## PSiTe₂Ti₂ (space group P-4m2)
HSE06+D3(BJ) results
remark: without LO-TO splitting
maximum zone-center phonon frequency (no LO-TO splitting): 422 cm^-1

## Nb₄Ru₅V (space group P4/mmm)
SevenNet-l3i5 (machine-learned potential) results
remark: without LO-TO splitting
maximum zone-center phonon frequency (no LO-TO splitting): 233 cm^-1

## CTi₆Zn₂ (space group Fm-3m)
MACE-MPA-0 (machine-learned potential) results
remark: without LO-TO splitting
maximum zone-center phonon frequency (no LO-TO splitting): 506 cm^-1

## AlNaSe₂ (space group I-42d)
PET-OMat-S+D3(BJ) (machine-learned potential) results
remark: doubtful: it relaxed to a cell whose proportions differ from the given one's by over 8%; without LO-TO splitting
maximum zone-center phonon frequency (no LO-TO splitting): 384 cm^-1

## LiYbSn (space group P-6m2)
MACE-MPA-0 (machine-learned potential) results
remark: without LO-TO splitting
maximum zone-center phonon frequency (no LO-TO splitting): 327 cm^-1

## GeNi₃Pt₃Si₂ (space group I-4m2)
MACE-MPA-0 (machine-learned potential) results
remark: without LO-TO splitting
maximum zone-center phonon frequency (no LO-TO splitting): 359 cm^-1

## AsBiN₂Sr₆ (space group Fm-3m)
DFT (PBEsol) results
remark: without LO-TO splitting
maximum zone-center phonon frequency (no LO-TO splitting): 401 cm^-1

## BrGeH₃ (space group Cmc2₁)
HSE06+D3 results
remark: without LO-TO splitting
maximum zone-center phonon frequency (no LO-TO splitting): 2211 cm^-1

## La4AsSe7 (space group P-4m2)
DFT (r2SCAN) results
remark: without LO-TO splitting
maximum zone-center phonon frequency (no LO-TO splitting): 179 cm^-1

## MoTi₂V₃ (space group R-3m)
SevenNet-0 (machine-learned potential) results
remark: doubtful: it relaxed to a cell whose proportions differ from the given one's by over 8%; without LO-TO splitting
maximum zone-center phonon frequency (no LO-TO splitting): 197 cm^-1

## CoFePdPt (space group I-4m2)
SevenNet-l3i5 (machine-learned potential) results
remark: without LO-TO splitting
maximum zone-center phonon frequency (no LO-TO splitting): 224 cm^-1

## AuNb₈ (space group I4/mmm)
PET-OMAD-S (machine-learned potential) results
remark: without LO-TO splitting
maximum zone-center phonon frequency (no LO-TO splitting): 202 cm^-1

## GaIn₂N₃ (space group P-4m2)
GFN1-xTB (tight binding) results
remark: without LO-TO splitting
maximum zone-center phonon frequency (no LO-TO splitting): 472 cm^-1

## 1T-MnTe₂ (space group P-3m1)
DFT (LDA) results
remark: without LO-TO splitting
maximum zone-center phonon frequency (no LO-TO splitting): 255 cm^-1
expt.: MnTe2 (Pa-3): highest zone-centre phonon = 183 cm⁻¹ (single crystal, polarised Raman scattering)

## As₄La₅P (space group Immm)
PET-MAD-S 1.6 (machine-learned potential) results
remark: without LO-TO splitting
maximum zone-center phonon frequency (no LO-TO splitting): 235 cm^-1

## Al₃Cu₁₀Ni (space group P3m1)
PET-OMat-S (machine-learned potential) results
remark: without LO-TO splitting
maximum zone-center phonon frequency (no LO-TO splitting): 332 cm^-1

## Ge₁₀NbNi₂TaTi₂ (space group I4/mmm)
SevenNet-l3i5 (machine-learned potential) results
remark: without LO-TO splitting
maximum zone-center phonon frequency (no LO-TO splitting): 284 cm^-1

## TaNb2VN4 (space group Pmm2)
DFT (r2SCAN) results
remark: without LO-TO splitting
maximum zone-center phonon frequency (no LO-TO splitting): 660 cm^-1

## V15Cr (space group Cmmm)
PET-OMat-S (machine-learned potential) results
remark: without LO-TO splitting
maximum zone-center phonon frequency (no LO-TO splitting): 268 cm^-1

## LiNbOsSn (space group F-43m)
optB88-vdW results
remark: without LO-TO splitting
maximum zone-center phonon frequency (no LO-TO splitting): 394 cm^-1

## InNiSn (space group F-43m)
PET-OMat-S (machine-learned potential) results
remark: without LO-TO splitting
maximum zone-center phonon frequency (no LO-TO splitting): 164 cm^-1

## Al₂Mg₃S₆ (space group R3)
DFT (PBEsol) results
remark: without LO-TO splitting
maximum zone-center phonon frequency (no LO-TO splitting): 427 cm^-1

## GaPdZr (space group P6₃/mmc)
PET-OMat-S (machine-learned potential) results
remark: without LO-TO splitting
maximum zone-center phonon frequency (no LO-TO splitting): 240 cm^-1

## AgGaU (space group P6₃/mmc)
SevenNet-0 (machine-learned potential) results
remark: without LO-TO splitting
maximum zone-center phonon frequency (no LO-TO splitting): 150 cm^-1

## Al₅Bi₂PSb₂ (space group I-4m2)
MACE-MPA-0 (machine-learned potential) results
remark: without LO-TO splitting
maximum zone-center phonon frequency (no LO-TO splitting): 336 cm^-1

## Cu₂Sn₄VZr (space group P4mm)
PET-OMat-S (machine-learned potential) results
remark: without LO-TO splitting
maximum zone-center phonon frequency (no LO-TO splitting): 194 cm^-1

## CCl₃F₃Pb (space group C2/m)
rVV10 results
remark: without LO-TO splitting
maximum zone-center phonon frequency (no LO-TO splitting): 1113 cm^-1

## Ba2ZnSeO6 (space group Fm-3m)
PET-OMat-S (machine-learned potential) results
remark: without LO-TO splitting
maximum zone-center phonon frequency (no LO-TO splitting): 582 cm^-1

## Ag2AuSb4 (space group C2/m)
DFT (PBEsol) results
remark: without LO-TO splitting
maximum zone-center phonon frequency (no LO-TO splitting): 153 cm^-1

## BC₃Co₂ (space group Fmmm)
DFT (r2SCAN) results
remark: doubtful; without LO-TO splitting
maximum zone-center phonon frequency (no LO-TO splitting): 1357 cm^-1

## CaCl₆Ni (space group R-3)
DFT (PBEsol) results
remark: without LO-TO splitting
maximum zone-center phonon frequency (no LO-TO splitting): 345 cm^-1

## Fe₅NiPd₃Pt (space group P4mm)
EAM (force field) results
remark: without LO-TO splitting
maximum zone-center phonon frequency (no LO-TO splitting): 283 cm^-1